Q: What does r²SCAN+rVV10 give for Ba2SnSbO6 (P4/mmm)?
A: The least plasma energy over polarisations is 1.82 eV, the ratio of the second-greatest to the greatest of the three principal plasma energies is 0.76, the share of sunlight that a flat surface absorbs is 75 %, the transmittance of daylight through a film 10 nm thick is 82 %, the plasmonic quality −ε1/ε2 at 633 nm is 0.00 and the reflectance at 633 nm is 19 %.

Q: What does r²SCAN+U give for monoclinic Nd3Ni2Sb3O14 (C2)?
A: The volume is 13 Å³ per atom.

Q: What does derived from displacements and Berry phases for the dielectric response (r²SCAN+U) give for monoclinic NaGdTiMoO6 (P21)?
A: The mean frequency of the polar vibrations is 177 cm⁻¹.

Q: What does r2SCAN give for tetragonal ZnAlON (110) (P41212)?
A: The surface energy is 1.1 J/m².

Q: What does r2SCAN give for the (01-11) surface of Sr3HfV2O9 (P-3m1)?
A: The surface energy is 1.2 J/m².

Q: What does r2SCAN give for cubic Dy3PbC (Pm-3m)?
A: The formation energy is -0.7 eV per atom.

Task: estimate the HSE06 result for tetragonal ordered GaSb0.5P0.5 (I-42d).
Answer: theoretical band gap 1.6 eV

Q: What does r²SCAN+rVV10 give for orthorhombic RhAsSe (Pca21)?
A: The bulk modulus is 148 GPa.

Q: What does HSE06 give for monoclinic aluminum(III) oxide (Cm)?
A: The theoretical least direct gap is 5.58 eV.
Experimentally, Al2O3 (R-3c) has a band gap of 9.6 eV (XPS valence edge plus core-level electron energy loss onset).

Task: estimate the r2SCAN result for orthorhombic La3AlO6 (Cmc21).
Answer: volume 16 Å³ per atom

Task: estimate the r2SCAN result for tetragonal ordered CuIn1.5Al0.5 (P-4m2).
Answer: formation energy -0.1 eV per atom

Q: What does HSE06, on the structure from r²SCAN give for orthorhombic lithium superoxide (Cccm)?
A: The electronic permittivity is 2.24.

Task: estimate the r2SCAN result for rhombohedral ScMg2Ti4C2 (R-3m).
Answer: density 3.50 g/cm³, energy above competing phases 38 meV/atom, cohesive energy 5.07 eV/atom and states at Fermi level 0.44 per eV per atom

Task: estimate the r2SCAN result for NaBa2La2AsS4 (C2/m).
Answer: density 4.34 g/cm³, energy above competing phases 63 meV/atom and cohesive energy 4.90 eV/atom

Task: estimate the r²SCAN+rVV10 result for orthorhombic TiWO4 (Cmmm).
Answer: formation energy -2.7 eV per atom

Q: What does r²SCAN+U with independent particles and HSE06's gap, where absorption reaches 1 per μm give for orthorhombic MgBeTi2V2O8 (C2221) (gap: HSE06, wavelength: 589, thickness: 30)?
A: The photon energy at which absorption reaches 1 per μm is 2.24 eV.